First-principles data

wurtzite mercury(II) sulfide (P6_3mc, No. 186) (wurtzite starting geometry) was studied in PET-OMat-S (machine-learned potential), where its compression modulus equals 50 GPa. In the lab, HgS (phase not stated) shows a bulk modulus of 68.6 GPa.
Within GGA-PBE, TiTaRu2 (P4/mmm) is found to have a compression modulus of 231 GPa.
hexagonal YGaO3 (P6_3cm, No. 185) (same cell size and shape as ScGaO3) was studied in SevenNet-l3i5 (machine-learned potential), where its compression modulus equals 246 GPa.
Within MACE-MPA-0 (machine-learned potential), monoclinic GeZrO4 (Pc, No. 7) is found to have a compression modulus of 167 GPa. When GeZrO4 (I41/a) is measured, the bulk modulus is 238 GPa (high-pressure angle-dispersive powder X-ray diffraction).
wurtzite InP (P63mc) was studied in DFT-LDA, where its compression modulus equals 72 GPa. Experiment gives InP (F-43m) a bulk modulus of 71 GPa (from measured elastic constants).
Within DFT-LDA, InLiO (P4/mmm) is found to have a compression modulus of 86 GPa.
SnGe (P-3m1) was studied in WC, where its compression modulus equals 49 GPa.
rhombohedral ScInO3 (R3c, No. 161) was studied in GGA-PBE, where its compression modulus equals 159 GPa.
hexagonal magnesium germanium nitride (P-6m2, No. 187) was studied in MACE-MPA-0 (machine-learned potential), where its compression modulus equals 155 GPa.
GeSi2C3 (P63mc) was studied in GGA-PBEsol, where its compression modulus equals 210 GPa.
trigonal ordered Hf0.5Ti0.5N (P-3m1, No. 164) was studied in PET-OMat-S (machine-learned potential), where its compression modulus equals 232 GPa.
orthorhombic ordered In0.75Al0.25Sb (Pmm2, No. 25) was studied in GGA-PBEsol, where its compression modulus equals 45 GPa.